tetragonal FeAl<sub>2</sub>O<sub>4</sub> (space group I4<sub>1</sub>/amd, no. 141) by r2SCAN+U → maximum local moment m<sub>max</sub> 3.31 Bohr magnetons, J<sub>s</sub> 0.00 T, energetic preference for ferromagnetism over the lowest-lying alternative ordering -15 meV per magnetic atom
trigonal Cd<sub>2</sub>MnTe<sub>3</sub>(01-13) slab (space group P3m1, no. 156) by r2SCAN → surface energy per unit area 0.3 J/m2
Cu3InO6 (space group Cmmm) by r2SCAN+U → net spin moment 0.0 μ_B/atom
Fe9Ti7O24 (space group P1) by r2SCAN+U → formation energy per atom -2.5 eV/atom
tetragonal BaMoO<sub>4</sub> by the RPA on formation and cohesion (on r2SCAN's orbitals) → cohesive energy in the random-phase approximation 5.64 eV/atom, RPA formation energy -2.65 eV/atom [lab value: formation enthalpy -373.8 kcal/mol (298 K)]
zinc-blende ZnS (space group F-43m) by r2SCAN+rVV10 → mean atomic volume 19 Å^3/atom [lab value: volume 20.51 Å³/atom (diffraction)]
tetragonal MnNi<sub>4</sub>Ga<sub>3</sub> (space group P4/mmm, no. 123) by r2SCAN (remark: not an altermagnet) → spin polarisation of the current along its most favourable direction 0.00 %, largest altermagnetic splitting between spin-up and spin-down bands 0.00 eV, avg. altermagnetic splitting ΔE<sub>avg</sub> 0.000 eV
tetragonal CuZn<sub>2</sub>AlTe<sub>4</sub> (space group I-42m, no. 121) by an optimally tuned hybrid with spin-orbit coupling → calculated bandgap energy 2.4 eV
hexagonal GdFe<sub>4</sub>B (space group P6/mmm, no. 191) by r2SCAN → maximum local moment m<sub>max</sub> 7.35 Bohr magnetons, J<sub>s</sub> 0.20 T, abs(P(E<sub>F</sub>)) 19 %, energetic preference for ferromagnetism over the lowest-lying alternative ordering -89 meV per magnetic atom
tetragonal Pd<sub>2</sub>InO<sub>4</sub>(101) slab (space group I4<sub>1</sub>/a, no. 88) by r2SCAN+rVV10 → surface energy per unit area 1.9 J/m2
Ca2ZrTiSi2O10 (space group P-1) by r2SCAN, Reuss's bound at 300 K → bulk modulus in the Reuss approximation at room temperature from the r2SCAN meta-GGA 113.8 GPa
Li3BN2 (space group P42/mnm) by HSE06 → calculated direct band gap 5.23 eV
monoclinic CuTaO<sub>3</sub> (space group C2/m, no. 12) by r2SCAN → bulk modulus K 62 GPa
chalcopyrite AgGaS<sub>2</sub> (space group I-42d, no. 122) by GW (G0W0 from r2SCAN) → calculated bandgap energy 2.4 eV [lab value: band gap 2.67 eV]
tetragonal W<sub>2</sub>B (space group I4/mcm, no. 140) by r2SCAN+DMFT at 600 K with a fixed double counting → magnetic-ion contribution to the states at the poorer edge of the DMFT gap (0 if there is no gap or a wide band sets it) 0.00 %
rhombohedral CaGeTe<sub>2</sub> (space group R-3m, no. 166) by HSE06 → calculated direct band gap 2.08 eV